{"compound": "Al4GaSb5", "space_group": "R3m", "method": "DFT (LDA)", "average volume per atom [Å3/atom]": 28.3}
{"compound": "gamma-GeTe", "method": "DFT (LDA)", "remark": "doubtful", "average volume per atom [Å3/atom]": 25.0, "lab value": "GeTe (Fm-3m): volume = 26.81 Å³/atom (diffraction)"}
{"compound": "Eu2MoNiO6", "space_group": "Fm-3m", "method": "PBE+U", "average volume per atom [Å3/atom]": 12.6}
{"compound": "As4IKO6", "space_group": "P6/mmm", "system": "(0001) biaxial strain, ε = +1%", "method": "DFT-PBE", "average volume per atom [Å3/atom]": 20.2, "lab value": "unstrained As4IKO6 (P6/mmm): volume = 18.35 Å³/atom (diffraction)"}